Computed values

At the HSE06 level, TmOBr [P4/nmm] (remark: 4f levels left out) shows a theoretical minimum direct band gap of 5.72 eV. According to r2SCAN+U, ferric oxyhydroxide [Fdd2] has a theoretical minimum direct band gap of 2.12 eV. At the HSEsol level, In₄Ba₅Te₄S₇ [Imm2] shows a theoretical minimum direct band gap of 2.05 eV, a theoretical band gap including spin-orbit coupling of 1.97 eV, a ρ of 5.06 g cm⁻³ and a ΔE vs. competing phases of -4 meV per atom. Experiment gives In4Ba5Te4S7 (Imm2) a band gap of 2.13 eV (optical absorption edge). According to HSEsol, SrH2 [P63/mmc] has a theoretical minimum direct band gap of 3.75 eV, a ρ of 3.72 g cm⁻³ and a ΔE vs. competing phases of 36 meV per atom. When SrH2 (orthorhombic, Pnma) is measured, the density is 3.26 g/cm³. According to r2SCANh, BiLaOSe₂ [P4/nmm] has a theoretical minimum direct band gap of 1.20 eV and a ρ of 6.88 g cm⁻³. At the HSE06 level, K2AgCuF6 [Fm-3m] shows a theoretical minimum direct band gap of 1.95 eV and a ρ of 3.94 g cm⁻³. At the HSE06 level, Lu2CdTe4 [Fd-3m] shows a theoretical minimum direct band gap of 0.68 eV. According to HSE06, HgLuF₃ [Pm3̄m] has a theoretical minimum direct band gap of 4.33 eV, a ρ of 8.37 g cm⁻³ and a ΔE vs. competing phases of 201 meV per atom. At the r²SCAN level, Zn₂BaAs₂ [P3̄m1] shows a theoretical minimum direct band gap of 0.61 eV. According to PBE, Cd₃Cs₂Te₄ [Ibam] has a theoretical minimum direct band gap of 1.58 eV. When it is measured, the band gap is 2.45 eV (single crystal, direct, undoped). According to r²SCAN, EuSb₂O₄Cl [P4/mmm] has a theoretical minimum direct band gap of 0.09 eV. According to HSE06, Ta₂BiLuO₈ [P2] has a theoretical minimum direct band gap of 4.49 eV. According to HSEsol, Zn₄CsP₃ [P4/mmm] has a theoretical minimum direct band gap of 0.79 eV, a ρ of 4.84 g cm⁻³ and a ΔE vs. competing phases of -53 meV per atom. At the HSE06 level, LaTh2O4N [R3m] shows a theoretical minimum direct band gap of 4.17 eV. At the HSE06 level, lithium barium orthosilicate [I4̄2m] shows a theoretical minimum direct band gap of 6.47 eV. At the HSE06 level, Tl2P2S6 [Immm] shows a theoretical minimum direct band gap of 2.66 eV.